Simulation summary

Ca10 F63 La1 Pd10 (P3) by PBEsol → cell volume per atom 15.0 Å³/atom
Nb5Tl2Te2 (I4/mmm) by PBEsol → cell volume per atom 22.0 Å³/atom
Au2 Er1 Tm1 (P21/m) by r2SCAN → cell volume per atom 22.7 Å³/atom
As1 Ge16 Mg2 N31 Zn14 (P1), no spin by r2SCAN → cell volume per atom 11.7 Å³/atom
Ge2 N1 Y4 (I4/mmm) by r2SCAN → cell volume per atom 22.8 Å³/atom
CaAg9Au17 (Imm2) by r2SCAN → cell volume per atom 17.7 Å³/atom
Ni8 Rh4 Sb8 Sn1 Te7 (P3m1), no spin by r2SCAN → cell volume per atom 20.9 Å³/atom
Bi1 Cu3 S3 (P212121) by r2SCAN → cell volume per atom 19.2 Å³/atom [measured: volume = 19.26 Å³/atom (diffraction)]
Al2 Dy1 La1 O6 (R32) by r2SCAN → cell volume per atom 10.5 Å³/atom
Ba7 Ir2 O12 (R32) by r2SCAN → cell volume per atom 17.7 Å³/atom
B3 Lu1 O9 Sr3 (P63mc) by HSE06 → cell volume per atom 12.7 Å³/atom
La2 O2 Te2 Zn1 (P-4m2) by HSEsol → cell volume per atom 22.9 Å³/atom
Ir3 Sb2 Te9 (Cmcm) by r2SCAN → cell volume per atom 28.8 Å³/atom
Pt9 Rh24 Ta7 (P-6m2) by r2SCAN → cell volume per atom 14.6 Å³/atom
Mg3 O8 V2 (Cmce) by r2SCAN+U → cell volume per atom 11.0 Å³/atom
Ge1 Th1 (Fm-3m) by r2SCAN → cell volume per atom 28.3 Å³/atom [measured: volume = 27.45 Å³/atom (diffraction)]
alpha-NaVO3 by PBEsol → cell volume per atom 14.1 Å³/atom [measured: NaVO3 (Cc): volume = 13.74 Å³/atom (diffraction)]
Al1 Nb4 (Fmmm) by r2SCAN → cell volume per atom 17.6 Å³/atom
B6 K1 O2 Sc2 Ti2 (P-3m1) by r2SCAN → cell volume per atom 10.4 Å³/atom
B32 K1 Na3 P36 (P-4m2) by r2SCAN → cell volume per atom 12.8 Å³/atom
Al2 O6 Te1 (P42/mnm) by r2SCAN+rVV10 → cell volume per atom 9.5 Å³/atom
Au1 Ta3 (P4/nmm), no spin by r2SCAN → cell volume per atom 17.7 Å³/atom [measured: Au1 Ta3 (Pm-3n): volume = 17.78 Å³/atom (diffraction)]
hexagonal CePO4 by r2SCAN+U → cell volume per atom 15.9 Å³/atom [measured: CePO4 (P21/c): volume = 12.50 Å³/atom (diffraction)]
As6 In2 Sr9 Te3 (C2/m) by r2SCAN+rVV10 → cell volume per atom 32.4 Å³/atom
La3 Li1 S7 Si1 (P63) by r2SCAN+rVV10 → cell volume per atom 22.2 Å³/atom
Ca1 Sb1 Sr1 (I4/mmm) by r2SCAN+rVV10 → cell volume per atom 34.1 Å³/atom
S3 Sc2 (P-1) by PBEsol → cell volume per atom 20.6 Å³/atom
TiMoCrAl2C2 (R3m) by r2SCAN → cell volume per atom 12.4 Å³/atom
Ca4 Mg1 S3 Te2 (R-3m) by r2SCAN+rVV10 → cell volume per atom 25.1 Å³/atom
Cu1 Ga1 Se1 Te1 (Cc) by r2SCAN+rVV10 → cell volume per atom 24.1 Å³/atom
GeSi2O6 (P42/mnm) by r2SCAN+rVV10 → cell volume per atom 8.2 Å³/atom
Ba5 La3 Sb6 (P21) by r2SCAN+rVV10 → cell volume per atom 37.3 Å³/atom